First-principles data

crystal; symmetry; system; theory; result; experiment
orthorhombic S4 Sn1 Zr1; Cmmm; -; PET-OMat-S (machine-learned potential); lowest optical phonon at the zone centre (negative if imaginary) -39.23 cm⁻¹; -
monoclinic Mo1 S1 Se1; Cm; ε_biax = -3.6% in the (100) plane; GFN1-xTB (tight binding); calculated band gap 1.1 eV; Mo1 S1 Se1 (P3m1): optical gap = 1.68 eV (film, 1 layer, photoluminescence)
GeSi2; I4/mmm; -; DFT (PBEsol); volume 16 Å³/atom; -
trigonal ordered Mg0.5Zn0.5O; P3m1; ε_biax = +0.5% in the (0001) plane; PET-OMat-S+D3(BJ) (machine-learned potential); "energy relative to the unstrained cell 0.326 meV/atom; mean in-plane stress, positive in tension 0.870 GPa"; -
2H-CuScO2; P63/mmc; -; GLLB-SC; calculated smallest direct gap 4.848 eV; CuScO2 (3-layer polytype, R-3m): optical gap = 3.88 eV (powder, UV-vis absorption spectra)
cubic niobium phosphide; Fm-3m; -; MS2; "density of states within about 0.2 eV of the Fermi level 0.744 states/eV per atom; mean Fermi velocity 6.778 10⁵ m/s"; -
orthorhombic ordered W0.5Mo0.5; Ama2; ε_biax = +0.8% in the (010) plane; MACE-MPA-0 (machine-learned potential); volume 16 Å³/atom; -
O3-NaRhO2; -; +1.5% (0001) biaxial strain, out-of-plane dimension fixed; DFT (PBEsol); calculated smallest direct gap 1.349 eV; unstrained NaRhO2 (R-3m): band gap = 1.8 eV (298 K, UV-vis diffuse reflectance)